First-principles data

Within PET-OMAD-S (machine-learned potential), Rb4IBr3 [Pm-3m] is found to have a bulk modulus of 13 GPa.
Within PET-OMAD-S (machine-learned potential), Na3As-type Na3Sb is found to have a bulk modulus of 19 GPa.
In the lab, AuCu3 (Pm-3m) shows a bulk modulus of 152 GPa. L12 AuCu3 [Pm-3m] was studied in GGA-PBEsol, where its bulk modulus equals 171 GPa.
Within PET-OMAD-S (machine-learned potential), Ag2AlInTe4 [I-4] is found to have a bulk modulus of 44 GPa.
Within SevenNet-0 (machine-learned potential), WSiC2 [P-4m2] is found to have a bulk modulus of 238 GPa.
Within GFN1-xTB (tight binding), TiSi3C4 [P-4m2] is found to have a bulk modulus of 185 GPa.
Cs2PtC2 [P-3m1] was studied in GGA-PBEsol, where its bulk modulus equals 38 GPa.
ordered Sc0.5Ga0.25Al0.25N [R3m] was studied in PET-MAD-S 1.6 (machine-learned potential), where its bulk modulus equals 229 GPa.
ordered Sc0.5In0.5N [R-3m] was studied in PET-OMat-S (machine-learned potential), where its bulk modulus equals 178 GPa.
AlBN2 [Cm] (biaxially strained by +0.5% in the (001) plane) was studied in rev-vdW-DF2, where its bulk modulus equals 208 GPa.
Within PET-MAD-S 1.6 (machine-learned potential), TaTiGe2Si2 [F222] is found to have a bulk modulus of 141 GPa.
TaRhAl2 [P4/mmm] was studied in GGA-PBEsol, where its bulk modulus equals 182 GPa.
Within PET-OMAD-S (machine-learned potential), Ti2CN [P4/mmm] is found to have a bulk modulus of 259 GPa.
Within r²SCAN, AgCuAl [P3m1] is found to have a bulk modulus of 116 GPa.
GeSSe [P3m1] (uniaxial [0001] strain of -1.5%) was studied in PBE+D3(BJ), where its bulk modulus equals 42 GPa.
CaCu5-type LaCu5 was studied in GGA-PBEsol, where its bulk modulus equals 112 GPa.
Experiment gives HgSe (F-43m) a bulk modulus of 50 GPa. Within GGA-PBEsol, tiemannite (HgSe) is found to have a bulk modulus of 52 GPa.
Pb2NH [R-3m] was studied in vdW-DF2, where its bulk modulus equals 41 GPa.
ZrNbMo2 [Fm-3m] was studied in MACE-MPA-0 (machine-learned potential), where its bulk modulus equals 206 GPa.
Within GGA-PBEsol, SrMg2N2 [P-3m1] (biaxially strained by +1.6% in the (0001) plane) is found to have a bulk modulus of 90 GPa.
Within PET-OMAD-S (machine-learned potential), L1₂-ordered AgPt3 is found to have a bulk modulus of 219 GPa.
Experimentally, unstrained InP (zincblende, F-43m) has a bulk modulus of 71.1 GPa (single crystal, 300 K, from measured elastic constants, ultrasonic wave velocities). zinc-blende InP [F-43m] (-1% uniaxial strain along [111]) was studied in GGA-PBEsol, where its bulk modulus equals 69 GPa.
Within PET-OMAD-S (machine-learned potential), Cu3ScGa2O6 [C2/m] is found to have a bulk modulus of 154 GPa.
L12 ZrIr3 was studied in GGA-PBEsol, where its bulk modulus equals 300 GPa.